Calculations on lithium carbodiimide (Li2CN2) (space group I4/mmm, #139) (uniaxial strain ∥ [001]: -1%) with r2SCAN meta-GGA yield a mean atomic volume of 11.6 A^3/atom. As measured, unstrained Li2CN2 (I4/mmm) has a volume of 11.78 Å³/atom (diffraction). Calculations on NbWCN (space group P3m1) with AM05 yield a mean atomic volume of 10.6 A^3/atom. Calculations on magnesium lead selenide (MgPb3Se4) (space group Pm-3m, #221) with PET-OMAD-S (machine-learned potential) yield a mean atomic volume of 26.8 A^3/atom. Calculations on vacancy-ordered double perovskite cesium chloroplatinate with DFT (PBEsol) yield a mean atomic volume of 29.3 A^3/atom. Experimentally, it has a volume of 29.41 Å³/atom (diffraction). Calculations on zirconium niobium silicide (ZrNbSi2) (space group R-3m, #166) with DFT (PBEsol) yield a mean atomic volume of 17.7 A^3/atom. Calculations on rutile germania (biaxially strained by -1.5% in the (001) plane) with rigid-ion Morse (force field) yield a mean atomic volume of 9.2 A^3/atom. Measurements on unstrained GeO2 (P42/mnm) find a volume of 9.23 Å³/atom (diffraction). Calculations on the Ru-Rh-Pt compound Ru2RhPt (space group P4mm, #99) with r2SCAN meta-GGA yield a mean atomic volume of 14.0 A^3/atom. Calculations on α-Zr2N2S with CHGNet 0.3.0 (machine-learned potential) yield a mean atomic volume of 15.1 A^3/atom. Measurements on it find a volume of 14.43 Å³/atom (diffraction).